Calculations on pyrite-type SiN₂ (-1% uniaxial strain along [111]) with r2SCAN yield a static dielectric constant κ of 10.5.
Calculations on Mg₄Cd₂TeSe₅ (P1) (-2% uniaxial strain along [001]) with r2SCAN yield a static dielectric constant κ of 7.8.
With PBEsol, we obtain for chalcopyrite zinc silicon nitride (+1.2% biaxial strain in the (001) plane) a static dielectric constant κ of 9.8.
With PBEsol, we obtain for HfSn₂GeO₈ (Cmmm) a static dielectric constant κ of 18.2.
Calculations on Ba₂MgP₂ (barium magnesium phosphide) (Cmc2₁) with PBEsol (remark: doubtful) yield a static dielectric constant κ of 17.4.
With LDA, we obtain for Bi₃O₄Cl (P4/mmm) (on the lattice of Bi3O4Br) a static dielectric constant κ of 40.9.
With PBEsol, we obtain for Ba2InO3F (P4/nmm) (+2% biaxial strain in the (001) plane, other dimensions held) a static dielectric constant κ of 40.2.
Calculations on anticotunnite lithium sulfide with PBEsol yield a static dielectric constant κ of 13.4.
With PBEsol, we obtain for Cu₂CdHfSe₂Te₂ (Fmm2) (+1% biaxial strain in the (001) plane, other dimensions held) (remark: doubtful) a static dielectric constant κ of 13.8.
Calculations on RbNaCdTe₂ (rubidium sodium cadmium telluride) (I4̄m2) with PBEsol (remark: doubtful) yield a static dielectric constant κ of 13.7.
With PBEsol, we obtain for InAl₄As₂Sb₃ (Cm) (remark: doubtful) a static dielectric constant κ of 14.2.
Calculations on SrCa₂As₂ (strontium calcium arsenide) (P3̄m1) with r2SCAN yield a static dielectric constant κ of 13.1.
With PBEsol, we obtain for SnHfO₃ (tin hafnium oxide) (R3m) (-4.5% biaxial strain in the (0001) plane) a static dielectric constant κ of 29.5.
As measured, GeO2 (P42/mnm) has a static permittivity of 14.5 (single crystal, in the basal plane, infrared reflectance). Calculations on pyrite-type germanium dioxide with r²SCAN+D3(BJ)-ATM yield a static dielectric constant κ of 17.6.
Calculations on SrPb5Te6 (C2/m) (on the lattice of SrSn5Te6) with PBEsol (remark: doubtful) yield a static dielectric constant κ of 66.4.
Calculations on AcY₂Tl₃Te₆ (actinium yttrium thallium telluride) (C2/m) with PBEsol (remark: doubtful) yield a static dielectric constant κ of 22.1.
Calculations on AcKSe₂ (actinium potassium selenide) (R3̄m) (-3% biaxial strain in the (0001) plane, other dimensions held) with r2SCAN yield a static dielectric constant κ of 10.2.
Calculations on NaLiCdTiO₄ (I4̄) (-1.5% biaxial strain in the (001) plane) with r2SCAN yield a static dielectric constant κ of 7.4.
With PBEsol, we obtain for Cs₂NaIrCl₆ (cesium sodium iridium chloride) (Fm3̄m) (+1.6% uniaxial strain along [110], other dimensions held) a static dielectric constant κ of 7.4.
Calculations on KRbTl₂O₂ (potassium rubidium thallium oxide) (Cm) (-1.6% biaxial strain in the (010) plane) with PBEsol yield a static dielectric constant κ of 10.3.
With PBEsol, we obtain for MgCN2 (P63/mmc) a static dielectric constant κ of 8.4.
Calculations on Na₃In₂GaO₆ (sodium indium gallium oxide) (P3̄1m) (-1% uniaxial strain along [0001]) with r2SCAN yield a static dielectric constant κ of 10.8.
With PBEsol, we obtain for Rb₂Li₂TeSe (Imma) (-1% uniaxial strain along [001]) a static dielectric constant κ of 8.9.
Calculations on Lu3ScN2O3 (Cm) with r2SCAN yield a static dielectric constant κ of 18.7.